Computed values

Calculations on Ba2CaWO6 (#87) (+1.2% biaxial strain in the (110) plane) with PBEsol yield an average volume per atom of 14.8 Å³ per atom. Experimentally, unstrained Ba2CaWO6 (I4/m) has a volume of 14.81 Å³/atom (diffraction).
With MS2, we obtain for B2 HfRu (#221) an average volume per atom of 16.6 Å³ per atom. As measured, HfRu (Pm-3m) has a volume of 16.77 Å³/atom (diffraction).
With SevenNet-l3i5 (machine-learned potential), we obtain for V2CSi (#166) (+1.5% biaxial strain in the (0001) plane) an average volume per atom of 11.7 Å³ per atom.
With PBEsol, we obtain for Sn2Zn3SeTe4 (#8) an average volume per atom of 28.9 Å³ per atom.